First-principles data

Calculations on tetragonal CsCeO₂ [P4/mmm] (+2% axial strain along [001] at fixed cross-section) with r2SCAN meta-GGA (remark: doubtful) yield a density of states N(E) averaged over approximately EF ± 0.2 eV of 0.374 states/eV per atom and a degree of spin polarisation around EF of 75.97 %.
Calculations on cubic MnFe₂Si [Fm3̄m] (+1% axial strain in the [111] direction) with PET-OMat-S (machine-learned potential) yield an E_strained − E_unstrained of 1.285 meV/atom and an axial stress under uniaxial loading (tensile positive) of 3.865 GPa.
Calculations on InN with DFT (PBEsol) yield a bulk elastic modulus of 135 GPa. As measured, it has a bulk modulus of 125.5 GPa (wurtzite, X-ray diffraction).
Calculations on orthorhombic Au₄PbSnP₄ [Amm2] ((001)-plane biaxial strain: -0.75%) with DFT (PBE) yield a calculated band-gap energy of 0.00 eV.
Calculations on monoclinic Pd₇Ga₃ [C2/m] ((001) plane strained biaxially by -3%, remaining dimensions unchanged) with PET-OMAD-S (machine-learned potential) yield an E_strained − E_unstrained of 34.96 meV/atom and a direction-averaged in-plane stress σip (positive for tension) of -14.22 GPa.
Calculations on KBiTi2O6 [Fm-3m] (at 8 GPa) with SevenNet-0 (machine-learned potential) yield a mean atomic volume of 11.6 Å^3/atom.
Calculations on monoclinic HfZr₂TiO₈ [Cm] ((010)-plane biaxial strain: +0.75%) with r2SCAN meta-GGA yield a largest Ti–ligand distance in the first coordination shell of 2.013 Å and a (010) out-of-plane strain of -0.571 %.
With DFT (PBEsol), we obtain for wurtzite ZnS ((101̄0)-plane biaxial strain: +1.5%) a mean atomic volume of 19.6 Å^3/atom. In experiments on unstrained ZnS (P63mc), the volume is 19.81 Å³/atom (diffraction).
Calculations on trigonal BaSr₂Sn₃O₉ [P3̄m1] with DFT (PBE) yield a formation energy of -2.04 eV atom⁻¹.
Calculations on Al2CTe [R3m] (-2% uniaxial strain along [1-100]) with DFT (PBE) yield a mean atomic volume of 19.4 Å^3/atom.
Calculations on tetragonal BaPbTiSnO₆ [P4₂/mmc] (-2.4% axial strain in the [001] direction) with HSE06 hybrid DFT yield a calculated Eg^dir of 4.180 eV.
With vdW-DF-cx, we obtain for rhombohedral CrPC [R3̄m] a mean atomic volume of 10.8 Å^3/atom.